* scrutinyite-type SnO2, +0.8% equibiaxial strain in (001): rigid-ion Morse (force field) atomic volume 12.0 Å³ per atom [measured: unstrained SnO2 (P42/mnm): volume 11.92 Å³/atom (diffraction)]
* beryllium carbide BeC2 (space group P4_2/mnm, no. 136): r2SCAN+rVV10 atomic volume 9.6 Å³ per atom
* scandium indium aluminum nitride Sc2InAlN4 (space group P4mm, no. 99): HISS atomic volume 10.8 Å³ per atom
* strontium lanthanum copper antimonide SrLaCu2Sb2 (space group P-3m1, no. 164): PET-MAD-S 1.6 (machine-learned potential) atomic volume 25.3 Å³ per atom
* Hf5BN4 (space group I4/m), at 6 GPa: HSE06 atomic volume 11.8 Å³ per atom
* BaSr4O5 (space group C2/m): PBEsol atomic volume 17.6 Å³ per atom
* Y3As2Bi (space group P-3m1, no. 164), +0.8% equibiaxial strain in (0001): PET-OMat-S (machine-learned potential) atomic volume 27.1 Å³ per atom
* titanium tungsten nitride Ti2W2N3 (space group I4/mmm, no. 139): HSEsol atomic volume 10.3 Å³ per atom
* Pt2AuCu intermetallic (space group P4mm, no. 99): r2SCAN-L atomic volume 15.3 Å³ per atom
* LaAl4 (space group I4/mmm): PBEsol atomic volume 20.8 Å³ per atom
* Mg4SeTe3 (space group I-42m, no. 121): HSE06 atomic volume 31.7 Å³ per atom
* γ-Ge3N4 (space group Fd-3m), +2% uniaxial strain along [001]: HSE06 atomic volume 9.9 Å³ per atom
* titanium tantalum molybdenum germanide Ti6TaMoGe4 (space group C2/m, no. 12): HSE06 atomic volume 15.6 Å³ per atom
* LaSbO4 (space group I4_1/a, no. 88): r2SCAN+D3(BJ)-ATM atomic volume 14.3 Å³ per atom
* NiSiO3 (space group R-3, no. 148): rigid-ion Morse (force field) atomic volume 9.1 Å³ per atom
* yttrium manganese germanide YMn2Ge2 (space group I4/mmm, no. 139): LDA atomic volume 15.7 Å³ per atom